At the DFT-r2SCAN level, Ca2Tc6Zn7 in P31m shows a volume of 17.8 Å^3/atom. At the DFT-HSE06 level, AgGa2AsS2 in P-4m2 shows a volume of 22.2 Å^3/atom. According to DFT-r2SCAN, SrCo2Al9 in Cmc21 has a volume of 16.8 Å^3/atom. According to r²SCAN+U, MgFe2PdO6 in R3 has a volume of 10.3 Å^3/atom. At the r²SCAN+rVV10 level, FeZrTe in F-43m shows a volume of 18.3 Å^3/atom. According to DFT-r2SCAN, BAsO3 in Pna2_1 has a volume of 15.9 Å^3/atom. At the DFT-r2SCAN level, Sc3Hf4Ir4Pt3Sb7 in R3m shows a volume of 21.1 Å^3/atom. According to DFT-HSE06, high-pressure orthorhombic WO2 has a volume of 10.8 Å^3/atom. In the lab, WO2 (P21/c) shows a volume of 11.09 Å³/atom (diffraction).